{"formula": "Li2Be2CTe", "sg": "P4mm, #99", "xc": "PBE+D3(BJ)", "ΔEf [eV atom⁻¹]": -0.09}
{"formula": "SnGe7", "sg": "P-43m, #215", "xc": "PBEsol", "remark": "without LO-TO splitting", "highest-frequency Γ mode without LO–TO splitting [cm^-1]": 269, "experiment": "Ge0.875Sn0.125 (alloy, diamond cubic, biaxially strained, Fd-3m): highest zone-centre phonon 291.1 cm⁻¹ (film, 300 K, Raman spectroscopy)"}
{"formula": "WPCl", "sg": "P-6m2, #187", "case": "constrained to the WPBr lattice", "xc": "PBE+D3(BJ)", "average nearest-neighbor distance ⟨dNN⟩ [Å]": 2.497, "mean distance d_avg of the 3 nearest atoms from the Cl site [Å]": 2.533}
{"formula": "double perovskite ScPb2SbO6", "xc": "HSE06", "theoretical Eg^dir [eV]": 3.885}
{"formula": "Mn3Al", "sg": "I4/mmm", "case": "+2% biaxial strain in the (001) plane, other dimensions held", "xc": "PBEsol", "theoretical band gap Eg [eV]": 0.00}
{"formula": "Pt2SnTe6", "sg": "P-3m1, #164", "xc": "PBE+D3(BJ)-ATM", "cell volume per atom [Å³ per atom]": 26.2}
{"formula": "MgSiN2", "sg": "R3m, #160", "xc": "PBE", "softest optical mode frequency at q = 0 (negative if unstable) [cm^-1]": 202.5}
{"formula": "WMo3Se2Te6", "sg": "P3m1", "case": "+3% biaxial strain in the (0001) plane", "xc": "HSE06@PBE", "theoretical Eg^dir [eV]": 1.008}
{"formula": "In2PAs", "sg": "P-4m2", "xc": "PBE", "remark": "doubtful: it includes the strain energy of another functional's geometry", "ΔE (vs. P3m1 phase) [meV/atom]": -7.84}
{"formula": "Ti4VN5", "sg": "Immm", "xc": "SevenNet-0 (machine-learned potential)", "ΔEf [eV atom⁻¹]": -1.62}
{"formula": "β-Si3N4", "sg": "P63/m, #176", "case": "starting from the P63 structure", "xc": "PET-OMat-S (machine-learned potential)", "cell volume per atom [Å³ per atom]": 10.6, "experiment": "volume 10.39 Å³/atom (200 K, diffraction)"}
{"formula": "CoCuAl2", "sg": "P4/mmm, #123", "case": "at a pressure of 5 GPa", "xc": "EAM (force field)", "cell volume per atom [Å³ per atom]": 12.8}